Simulation summary

Q: What does HSE06@PBE give for orthorhombic AgBiTeCl2 in Cmcm?
A: The calculated smallest direct gap is 2.616 eV.

Experiment gives CdSiP2 (I-42d) a smallest direct gap of 2.75 eV (chalcopyrite, 300 K, A, B, C transitions unresolved, electroreflectance).
Q: What does HSE06@PBE give for tetragonal cadmium silicon phosphide in I-42d?
A: The calculated smallest direct gap is 1.998 eV.

In the lab, unstrained BaTiO3 (P4mm) shows a smallest direct gap of 3.05 eV (298 K, optical absorption).
Task: estimate the GLLB-SC result for rhombohedral barium titanate in R3m ((0001) in-plane biaxial strain of +1%).
Answer: calculated smallest direct gap 5.046 eV

Task: estimate the GW (G0W0@PBE) result for monoclinic InGa3Al2P6 in Pm (+0.5% strain applied along the [010] axis).
Answer: calculated smallest direct gap 2.193 eV

Task: estimate the DFT-PBE result for trigonal Ge7Si in P3m1 (remark: doubtful: the gap is so narrow that the bands may be crossed or inverted).
Answer: calculated smallest direct gap 0.084 eV

Task: estimate the HSE06@PBE result for orthorhombic WMo3Te8 in Pmm2 ((010) in-plane biaxial strain of +0.8%).
Answer: calculated smallest direct gap 1.335 eV

Q: What does WC give for KAlTe2 in I4/mcm (+2% biaxial strain in the (001) plane, other dimensions held)?
A: The calculated smallest direct gap is 1.737 eV.

Task: estimate the PBE+D3 result for a sheet of InGaS2.
Answer: calculated smallest direct gap 2.038 eV

Task: estimate the DFT (LDA) result for orthorhombic HfSnO4 in Cmmm (-1.5% strain applied along the [010] axis).
Answer: calculated smallest direct gap 2.032 eV

Experiment gives As2O3 (monoclinic, P21/c) a band gap of 4.0 eV.
Task: estimate the HSE06@PBE result for trigonal arsenic trioxide in P-3m1.
Answer: calculated smallest direct gap 2.607 eV

Task: estimate the DFT-PBE result for a sheet of Zr3Se5S (on the lattice of Sn3Se5S).
Answer: calculated smallest direct gap 1.229 eV

In experiments on InTe (P63/mmc), the band gap is 2.1 eV (film, 1 layer, scanning tunnelling spectroscopy).
Q: What does GW (G0W0@PBE) give for hexagonal indium monotelluride in P6_3/mmc (remark: doubtful: the step to a band edge, which was taken from another method's bands, may not hold here)?
A: The calculated smallest direct gap is 0.844 eV.

Experimentally, unstrained Sb2Se3 (orthorhombic, Pnma) has a smallest direct gap of 1.17 eV (298 K).
Q: What does HSE06@PBE give for orthorhombic antimony selenide in Pnma (under uniaxial strain of -1.5% in the [001] direction, other dimensions fixed)?
A: The calculated smallest direct gap is 1.205 eV.

Q: What does HSE06+D3(BJ) give for rhombohedral Zn2HfSnO6 in R3?
A: The calculated smallest direct gap is 4.261 eV.

Measurements on unstrained Cu2O (cuprite, Pn-3m) find a band gap of 2.17 eV.
Task: estimate the HSE06+D3(BJ) result for cubic cuprous oxide in Pn-3m ((001) in-plane biaxial strain of -1.5%).
Answer: calculated smallest direct gap 2.024 eV

Task: estimate the HSE06@PBE result for Cs2HfS3 in P21/m.
Answer: calculated smallest direct gap 2.548 eV

Task: estimate the PBEsol0 result for rhombohedral KSbN2O8 in R-3.
Answer: calculated smallest direct gap 4.641 eV

Task: estimate the PBE0@PBE result for tetragonal strontium aluminum niobate in P4/mmm (+1.6% equibiaxial strain in (001), other strain components zero).
Answer: calculated smallest direct gap 3.782 eV

Q: What does HSE06@PBE give for orthorhombic CaCdAsI in Pmm2 (lattice fixed to that of CaZnAsI)?
A: The calculated smallest direct gap is 1.758 eV.

Task: estimate the HSE06@PBE result for GaAlSb2 in Cm (+2.25% shear strain between [100] and [010]).
Answer: calculated smallest direct gap 1.030 eV

Q: What does hybrid DFT (HSE06) give for tetragonal LiZnBiS4 in I-4 (under an applied pressure of 0.5 GPa)?
A: The calculated smallest direct gap is 1.564 eV.

Measurements on Mo0.25W0.75S2 (alloy, P63/mmc) find a band gap of 2.27 eV (1 layer, 300 K, scanning tunnelling spectroscopy).
Task: estimate the DFT (LDA) result for hexagonal W3MoS8 in P-6m2.
Answer: calculated smallest direct gap 1.464 eV

Task: estimate the PBE0 result for monoclinic TiSi3O8 in C2/m.
Answer: calculated smallest direct gap 4.257 eV

In the lab, Ga0.5In0.5P (alloy, F-43m) shows a band gap of 1.98 eV.
Task: estimate the DFT (r2SCAN) result for InGaP2 in P3m1.
Answer: calculated smallest direct gap 1.088 eV